Crystal & Symmetry & Case & Functional & Cell volume per atom [A^3/atom] & observed \\
\hline
ZnSnO3 & R32 & at 2.5 gigapascals & rigid-ion Morse (force field) & 11.0 & - \\
C15 CaAl2 & Fd-3m & - & PET-MAD-S 1.6 (machine-learned potential) & 21.3 & volume 21.49 Å³/atom (diffraction) \\